Compound, Space group, Case, Method, Remark, V/N [A^3/atom], expt.
TiHfPbEuO6, "F-43m, #216", -, PBE, -, 13.2, -
Cs2GeI6, "Fm-3m, #225", -, r2SCAN, -, 43.8, -
Sn2CuAu, "P-6m2, #187", -, MACE-MPA-0 (machine-learned potential), -, 21.6, -
T2-V5B2Si, -, -, PBEsol, -, 11.0, volume 11.38 Å³/atom (diffraction)
NiIr2TiSi4, "Pm, #6", -, SevenNet-l3i5 (machine-learned potential), doubtful: it relaxed to a cell whose proportions differ from the given one's by over 8%, 14.1, -
InGaNAs, R3m, +2.4% biaxial strain in the (0001) plane, r2SCAN, -, 19.7, -
Hf3NbO8, P-4m2, -, PBE, -, 11.1, -
2H-cuprous aluminate, -, P = 5 GPa, PBE+D3, -, 9.8, CuAlO2 (P63/mmc) at ambient pressure: volume 9.99 Å³/atom (diffraction)
ZnCuNaO2, "I4mm, #107", P = 7.5 GPa, SevenNet-l3i5 (machine-learned potential), -, 11.7, -
potassium hexachlorotantalate(IV), "Fm-3m, #225", uniaxially strained by +1% along [110], PBEsol, -, 25.8, "unstrained K2TaCl6 (Fm-3m): volume 27.72 Å³/atom (293 K, diffraction)"
rocksalt lithium chloride, -, -, PBEsol, -, 16.2, volume 17.00 Å³/atom (diffraction)
GeSb2S4, "I-4m2, #119", -, LDA, -, 22.1, -